We ran DFT (LDA) on a sheet of GaBCO (on the lattice of AlBCO) and found that its calculated direct band gap is 1.351 eV.
When trigonal ordered Ge0.625Si0.375 [P3m1, trigonal] is calculated with optB88-vdW, the calculated direct band gap is 0.341 eV.
We ran rev-vdW-DF2 on Pb4SSe2Te [Pmm2] and found that its calculated direct band gap is 0.155 eV.
When monoclinic Ge1 N2 O1 Si1 [P2_1, monoclinic] (-1.2% equibiaxial strain in (001)) is calculated with HSE06@PBE, the calculated direct band gap is 5.547 eV.
When a two-dimensional structure of Br2 Mg1 is calculated with PW91, the calculated direct band gap is 4.777 eV.
When SrZrO3 [Pnma] (-1% uniaxial strain along [010]) is calculated with PBE0@PBE, the calculated direct band gap is 6.429 eV.
When tetragonal Cl1 Cs1 I2 Sn1 [P4/mmm, tetragonal] (pressurized to 1 GPa) is calculated with GW (G₀W₀@PBE), the calculated direct band gap is 0.766 eV.
When Hf3ZrS5Se3 [Pm] (+4.5% uniaxial strain along [100]) is calculated with DFT-HSE06, the calculated direct band gap is 1.221 eV.
We ran DFT-PBE on trigonal ordered In0.25Ga0.75Se0.75S0.25 [P3m1, trigonal] and found that its calculated direct band gap is 0.556 eV.
We ran DFT-r2SCAN on tetragonal ordered Hf0.75Zr0.25O2 [P-42m, tetragonal] ((001) in-plane biaxial strain of -2.25%, no out-of-plane cell relaxation) and found that its calculated direct band gap is 5.220 eV.
We ran DFT (LDA) on monoclinic Hf1 S1 Se1 [C2/m, monoclinic] and found that its calculated direct band gap is 0.304 eV.
When orthorhombic Al2 Ba1 Hf1 O6 [Imm2, orthorhombic] is calculated with HSE06@PBE, the calculated direct band gap is 5.711 eV.
When trigonal Al1 Ga1 In1 P3 [P3m1, trigonal] (-2% equibiaxial strain in (0001)) is calculated with GW (G₀W₀@PBEsol), the calculated direct band gap is 1.788 eV.
We ran DFT-HSE06 on rhombohedral Ba1 Hf1 O6 Sc2 [R32, rhombohedral] and found that its calculated direct band gap is 4.228 eV.
We ran DFT-PBE on Pb2HfTiO6 [Fm-3m] and found that its calculated direct band gap is 2.548 eV.
We ran GW (G₀W₀@PBEsol) on β-Li3Sb (-1.2% equibiaxial strain in (111)) and found that its calculated direct band gap is 3.152 eV. In the lab, Li3Sb (Fm-3m) shows a smallest direct gap of 3.1 eV (film, optical).